1. TaZr4TiN6 (P4mm): PET-OMat-S (machine-learned potential) formation enthalpy -1.64 eV per atom
2. PbCaS$_{2}$ (R-3m): LDA (VWN) computed smallest direct gap 1.576 eV
3. AgAuO$_{2}$ (Pmmm): DFT (LDA) lowest Γ-point phonon frequency excluding acoustic modes (imaginary reported as negative) 73.58 cm⁻¹
4. Pb$_{3}$STe$_{2}$ (P-3m1): r2SCAN+rVV10 formation enthalpy -0.56 eV per atom
5. CuAl2-type Ta$_{2}$Ni (I4/mcm), +2% equibiaxial strain in (100): mBEEF computed bandgap 0.00 eV [measured: unstrained Ta2Ni (C16, I4/mcm): band gap 0 eV (a metal, no gap)]
6. defect chalcopyrite MgGa$_{2}$Se$_{4}$: DFT-r2SCAN reciprocal of the direction-averaged inverse hole effective mass 0.953 m_0
7. Y2RhGe (Amm2): DFT-PBEsol density of electronic states g(E) within roughly 0.2 eV on either side of the Fermi level 0.699 states/eV per atom, mean Fermi velocity ⟨v$_{F}$⟩ 3.141 10⁵ m/s, VRH shear modulus G 32.94 GPa, E$_{Hill}$ 88.36 GPa, Poisson's ratio (Voigt–Reuss–Hill average) 0.341, longitudinal sound velocity v$_{l}$ (polycrystalline) 4.477 km s⁻¹
8. InGa3O6 (Cm): DFT (LDA) (remark: doubtful: it includes the strain energy of another functional's geometry) formation enthalpy -2.04 eV per atom
9. K$_{2}$NaAuF$_{6}$ (Fm-3m): DFT-HSE06 cell volume per atom 16.2 Å^3/atom
10. CsZn4P3 (P4/mmm), -1.2% uniaxial strain along [001]: DFT-r2SCAN cell volume per atom 21.3 Å^3/atom [measured: unstrained CsZn4P3 (P4/mmm): volume 21.56 Å³/atom (200 K, diffraction)]
11. β-HgS (F-43m), uniaxial ε_[001] = +1%, ε$_{⊥}$ = 0: DFT-PBEsol lowest Γ-point phonon frequency excluding acoustic modes (imaginary reported as negative) 170.5 cm⁻¹
12. Nb$_{2}$TiSiC$_{4}$ (P3m1), uniaxial strain ε = +1.6% along [11-20]: r2SCAN+SOC density of electronic states g(E) within roughly 0.2 eV on either side of the Fermi level 0.404 states/eV per atom, energy difference ΔE with respect to the unstrained lattice 1.764 meV per atom, σ$_{uniaxial}$ (tensile > 0) 2.468 GPa